Computed values

DFT-r2SCAN run on NbO in Fm-3m finished: net magnetic moment μ = 0.00 Bohr magnetons per atom
DFT-r2SCAN run on Pd4CuGaP in No. 123, (001) surface plane (remark: on (001), S next to Pd, H to P) finished: kinetic barrier to dissociation of surface-bound H2S with the r2SCAN meta-GGA = 0.48 eV, Ea(H2S(g) dissociative adsorption, r2SCAN) = 0.18 eV, r2SCAN final-state (FS) energy of H2S split into neighbouring adsorbates = -0.73 eV, DFT-r2SCAN transition-state energy for bond cleavage in H2S = 0.178 eV
a calculation of effective masses (r2SCAN on HSE06's structure, without spin-orbit coupling) run on Ho12Si5S28 in No. 1 finished: abs(Ec↑ − Ec↓) = 0.00 eV, splitting between the lowest and next conduction bands at the conduction band minimum = 0.47 eV, smallest separation ΔE_min to the next band for near-edge hole states = 0.03 eV, lowest hole effective mass in any crystal direction = 1.35 m₀, effective hole mass mh* along the direction of largest mass = 41.99 m₀, energy separation between the VBM and the opposite-spin valence band edge = 0.00 eV
r2SCAN+rVV10, against HSE06's band edges run on rhombohedral C60 polymer (carbon) in No. 166, substitutional aluminum atom (Al_C) finished: acceptor energy level EA measured from the top of the valence band = 0.99 eV, ionization energy of the deepest defect level, measured from the nearer band edge = 0.33 eV, defect emission peak energy = 0.91 eV, classical barrier for nonradiative carrier capture = 2.55 eV
DFT-r2SCAN run on CrB-type scandium monosilicide, (010) surface plane (remark: on (010), next to Sc) finished: Ea(N2(g) dissociative adsorption, r2SCAN) = 0.37 eV
optB88-vdW run on 1T-platinum diselenide in No. 164 finished: net magnetic moment μ = 0.00 Bohr magnetons per atom
DFT-HSE06 run on Sr7CoTi6Ir2O24 in No. 1 finished: crystallographic density Dx = 6.04 g/cm3, energy relative to competing phases = 44 meV per atom
DFT-r2SCAN run on Ti3AlC in Pm-3m finished: incompressibility = 163 GPa [lab value: bulk modulus = 140.4 GPa (powder)]
DFT-HSE06 run on spinel cadmium indate in No. 227 finished: calculated energy gap = 2.53 eV
r2SCAN+rVV10 run on Cd4ZnTe5 in No. 82, (312) surface plane finished: surface formation energy = 0.39 J m⁻²
DFT-r2SCAN run on SrAu2Al5 in No. 71 finished: formation energy = -0.50 eV atom⁻¹
DFT-r2SCAN run on TiNbN2 in No. 194 finished: shear modulus of elasticity = 182 GPa, Young's modulus of elasticity = 456 GPa
r2SCAN, against HSE06's band edges run on Zr3N4 (zirconium(IV) nitride) in No. 62, antimony atom occupying a zirconium lattice site (Sb_Zr) finished: donor ionization energy = 0.28 eV, acceptor energy level EA measured from the top of the valence band = 1.70 eV, ionization energy of the deepest defect level, measured from the nearer band edge = 0.28 eV
DFT-HSE06 run on Ba15CdHf4Ti12O48 in No. 8 finished: formation energy = -3.22 eV atom⁻¹
a search for hops corrected in HSE06 (with a learned potential, which alone relaxed some or all structures) run on Ca2V2O7 in P-1, ion: Cu, by: interstitial, directions: 1 finished: HSE06-calculated migration energy Em of Cu_i along the easiest route = 0.84 eV
r2SCAN+rVV10 run on Th2Ag in I4/mcm, (312) surface finished: surface formation energy = 1.43 J m⁻²
DFT-r2SCAN run on Zn3Mo2O9 in No. 11 finished: STH level depth = 0.92 eV, stabilisation energy of the self-trapped hole relative to the delocalised hole = 0.36 eV
DFT-r2SCAN run on Ag2ZnIn2S5 in C2221 finished: calculated energy gap = 1.07 eV
DD-r2SCANH with spin-orbit coupling run on marcasite-type ruthenium diarsenide finished: offset of the lowest direct gap above the band gap computed with DD-r²SCANH = 0.43 eV
r2SCAN+rVV10 run on Na4CoO3 in No. 9 finished: shear modulus of elasticity = 22 GPa, Young's modulus of elasticity = 57 GPa
DFT-r2SCAN run on Mg5Au4Ge in No. 12 finished: shear modulus of elasticity = 26 GPa, Young's modulus of elasticity = 71 GPa
DFT-r2SCAN run on Ba7SrW8N24 in No. 1, (111) surface plane finished: surface formation energy = 0.68 J m⁻²
DFT-r2SCAN run on Ca5Ni17Ge8 in Amm2 finished: volume per atom = 14.8 A^3/atom
DFT-r2SCAN run on AgMg15Hf8O32 in No. 8 finished: incompressibility = 140 GPa
G0W0 with the Bethe-Salpeter equation (from r2SCAN) run on Ba3Si6O9N4 in P3 (remark: estimated for the indirect exciton, with the direct one at 6.46 eV) finished: calculated optical bandgap at the G0W0/BSE level = 6.17 eV
r2SCAN+rVV10 run on Cd12Zn3PdTe16 in No. 42 finished: crystallographic density Dx = 5.84 g/cm3, cohesive energy of the solid = 2.50 eV atom⁻¹
DFT-r2SCAN run on Mg8Sn in No. 63 finished: shear modulus of elasticity = 16 GPa, Young's modulus of elasticity = 42 GPa
DFT-r2SCAN run on Ba2Mg15Al2 in R-3m, (10-11) surface finished: work function Φ = 3.28 eV
r2SCAN+rVV10 run on Zn2TeSe in No. 160 finished: volume per atom = 25.2 A^3/atom
r2SCAN+rVV10 run on Bi3InTa4O16 in No. 1 finished: formation energy = -2.51 eV atom⁻¹
band alignment in G0W0 (on r2SCAN's bands) run on diaspore (aluminum oxyhydroxide), (100) surface plane, atoms: as cut finished: G0W0 ionization potential = 9.87 eV, G0W0 electron affinity = 0.57 eV
DFT-r2SCAN run on ZrVMo in Imma, (013) surface finished: work function Φ = 3.80 eV